{"compound": "β1-Cu₃Al", "space_group": "Fm-3m", "measured": "Cu3Al (phase not stated): formation enthalpy -16.8 kcal/mol (298 K)", "method": "WC", "remark": "doubtful: it includes the strain energy of another functional's geometry", "formation energy [eV/atom]": -0.2}
{"compound": "GaIn₂BSb₄", "space_group": "Pm", "method": "DFT-PBE", "formation energy [eV/atom]": 0.2}
{"compound": "NiCuMg", "space_group": "P3m1", "method": "SevenNet-0 (machine-learned potential)", "formation energy [eV/atom]": 0.1}
{"compound": "EuNi₄Ge₂", "space_group": "P4₂/mnm", "method": "PBE+U", "formation energy [eV/atom]": -0.4}
{"compound": "La2YAlO6", "space_group": "Fm-3m", "method": "DFT-PBEsol", "formation energy [eV/atom]": -3.3}
{"compound": "InGaAl₂Sb₄", "space_group": "Cm", "method": "PET-MAD-S 1.6 (machine-learned potential)", "formation energy [eV/atom]": -0.2}
{"compound": "Pb₄SeTe₃", "space_group": "R-3m", "method": "PET-MAD-S 1.6 (machine-learned potential)", "formation energy [eV/atom]": -0.6}
{"compound": "SnPb2CGe2", "space_group": "P3m1", "method": "rev-vdW-DF2", "formation energy [eV/atom]": 0.7}
{"compound": "InGaSe₂", "space_group": "I222", "method": "MACE-MPA-0 (machine-learned potential)", "formation energy [eV/atom]": -0.4}
{"compound": "RuCoTiSi₆", "space_group": "I4mm", "method": "AM05", "remark": "doubtful: it includes the strain energy of another functional's geometry", "formation energy [eV/atom]": -0.4}
{"compound": "Hf₅AlSiC₃", "space_group": "R3m", "method": "DFT-PBEsol", "formation energy [eV/atom]": -0.9}
{"compound": "TaRuCo2", "space_group": "P4/mmm", "method": "r2SCAN+rVV10", "formation energy [eV/atom]": -0.1}
{"compound": "ZrTe₂", "space_group": "P-3m1", "measured": "formation enthalpy -294.1 kJ/mol (powder, 298.15 K, fluorine combustion calorimetry)", "method": "SevenNet-0 (machine-learned potential)", "remark": "doubtful: it includes the strain energy of another functional's geometry", "formation energy [eV/atom]": -0.9}
{"compound": "BaZn2P2", "space_group": "P-3m1", "method": "DFT-PBEsol", "formation energy [eV/atom]": -0.7}
{"compound": "MnPt₅Ni₆", "space_group": "P4/mmm", "method": "MACE-MPA-0 (machine-learned potential)", "formation energy [eV/atom]": -0.1}
{"compound": "TaWGe₂Si₂", "space_group": "C2", "method": "DFT-PBE", "formation energy [eV/atom]": -0.1}